Computed values

Task: estimate the GGA-PBEsol result for monoclinic ZnAg$_{2}$C$_{4}$N$_{4}$S$_{4}$ in C2/c, monoclinic (ε_[100] = -1.5%, uniaxial) (remark: doubtful).
Answer: hole effective mass (harmonic mean over directions) 2.857 m0

Q: What does TPSS give for WPBr in P-6m2?
A: The mean density of states in a window of roughly ±0.2 eV centred on E$_{F}$ is 0.840 states/eV per atom.

Task: estimate the PBE+D3(BJ) result for In3GaSe3S in P3m1 (+1.6% uniaxial strain along [11-20]).
Answer: mean transverse normal strain -0.428 %

Task: estimate the WC result for hexagonal SrKCO$_{3}$F in P$\bar{6}$m2, hexagonal ((0001) biaxial strain, ε = +2%).
Answer: calculated band-gap energy 4.1 eV
In the lab, unstrained SrKCO3F (P-6m2) shows an optical gap of 6.36 eV (single crystal, UV transmission cut-off wavelength).